{"compound": "Zn3HfPN5", "space_group": "Cm", "method": "r²SCAN+rVV10", "volume [Å³ per atom]": 11.0}
{"compound": "Sr2RuO5", "space_group": "Pnma", "method": "r²SCAN", "volume [Å³ per atom]": 13.3}
{"compound": "Ba2AgAu6", "space_group": "C2", "method": "r²SCAN", "volume [Å³ per atom]": 24.6}
{"compound": "GaSnNO4", "space_group": "Pc", "method": "r²SCAN+rVV10", "volume [Å³ per atom]": 12.3}
{"compound": "ordered CdTe0.25Se0.75", "space_group": "R3m", "method": "r²SCAN+rVV10", "volume [Å³ per atom]": 29.9}
{"compound": "Be15SiB2C6", "space_group": "P-4m2", "method": "r²SCAN", "volume [Å³ per atom]": 7.2}
{"compound": "Sn5Si", "space_group": "P-1", "method": "r²SCAN", "volume [Å³ per atom]": 32.4}
{"compound": "CaLa3Fe2Ti2P2N6", "space_group": "P4mm", "method": "r²SCAN", "volume [Å³ per atom]": 15.2}
{"compound": "Be2SnF8", "space_group": "Pbam", "method": "r²SCAN", "volume [Å³ per atom]": 12.3}
{"compound": "SnSF2", "space_group": "P1", "method": "r²SCAN+rVV10", "volume [Å³ per atom]": 19.9}
{"compound": "MgSb2S4", "space_group": "Fd-3m", "method": "r²SCAN", "volume [Å³ per atom]": 24.8}
{"compound": "chromium(II) oxide", "space_group": "Cccm", "method": "r²SCAN+U", "volume [Å³ per atom]": 11.8}
{"compound": "BiAlO3", "space_group": "Cm", "method": "r²SCAN+rVV10", "volume [Å³ per atom]": 11.7}
{"compound": "TiPt6Cu5", "space_group": "Cmmm", "method": "r²SCAN", "volume [Å³ per atom]": 13.7}
{"compound": "La2MgPtSe5", "space_group": "P21", "method": "r²SCAN+rVV10", "volume [Å³ per atom]": 24.6}
{"compound": "PdGaS3", "space_group": "Pbam", "method": "r²SCAN+rVV10", "volume [Å³ per atom]": 20.9}
{"compound": "Ca2SnPF3", "space_group": "P-3m1", "method": "r²SCAN", "volume [Å³ per atom]": 18.1}
{"compound": "magnesium scandium sulfide", "space_group": "Cm", "method": "r²SCAN", "volume [Å³ per atom]": 19.1, "observed": "MgSc2S4 (Fd-3m): volume = 21.43 Å³/atom (diffraction)"}
{"compound": "lutetium cobaltite", "space_group": "P6_3cm", "method": "r²SCAN+U", "volume [Å³ per atom]": 11.7, "observed": "LuCoO3 (Pnma): volume = 10.01 Å³/atom (diffraction)"}
{"compound": "TlIn5S8", "space_group": "C2/m", "method": "r²SCAN", "volume [Å³ per atom]": 23.9}
{"compound": "Ba2SrFeN3", "space_group": "P6_1", "method": "r²SCAN", "volume [Å³ per atom]": 21.5}
{"compound": "silver hexachlororhenate", "space_group": "R-3", "method": "r²SCAN+rVV10", "volume [Å³ per atom]": 22.5, "observed": "volume = 23.19 Å³/atom (293 K, diffraction)"}
{"compound": "Y3AlSb4", "space_group": "Pmn2_1", "method": "r²SCAN+rVV10", "volume [Å³ per atom]": 29.6}
{"compound": "ZnGa2O2", "space_group": "P2_1/c", "method": "r²SCAN", "volume [Å³ per atom]": 14.4}
{"compound": "NaAgXeO2", "space_group": "P2_1/c", "method": "r²SCAN", "volume [Å³ per atom]": 23.5}
{"compound": "ordered Ge0.75Si0.25", "space_group": "Pmna", "method": "r²SCAN", "volume [Å³ per atom]": 22.1}
{"compound": "AuRuF7", "space_group": "P2_1/c", "method": "r²SCAN+rVV10", "volume [Å³ per atom]": 14.3}
{"compound": "Sc4Ni2In3Si", "space_group": "Amm2", "method": "r²SCAN", "volume [Å³ per atom]": 19.0}
{"compound": "CoGaAl2", "space_group": "P-3m1", "system": "no spin", "method": "r²SCAN", "volume [Å³ per atom]": 13.8}
{"compound": "NiBe2", "space_group": "Fd-3m", "method": "r²SCAN", "volume [Å³ per atom]": 8.3}
{"compound": "Ba2HfOS3", "space_group": "Cmcm", "method": "r²SCAN", "volume [Å³ per atom]": 24.2}
{"compound": "HfIrSiTe6", "space_group": "P2/m", "method": "r²SCAN+rVV10", "volume [Å³ per atom]": 29.9}